Simulation summary

Compound	Symmetry	Method	Calculated band gap [eV]	lab value
O17Sc4Si5Sr	P2_1/m	HSE06	6.48	-
β-digallium triselenide	-	DD-r²SCANH with spin-orbit coupling	2.37	band gap = 2.04 eV (β, 77 K, indirect, electroabsorption)
Zn7Au(O2)8	P-1	HSE06	2.21	-
NaCa2Ge3O8(OH)	P-1	r2SCAN	4.31	-
lithium rhenium bromide Li2ReBr6	R-3	HSE06	2.73	-
gallium bismuth arsenide Ga8BiAs7	F-43m	HSE06	0.53	-
OSiSr3	Pnma	HSE06	0.76	optical gap = 0.84 eV (from a Tauc plot for a direct gap, at room temperature, by diffuse reflectance, on a pressed powder)
O12Si5Tl4	C2/c	DD-r²SCANH with spin-orbit coupling	5.31	-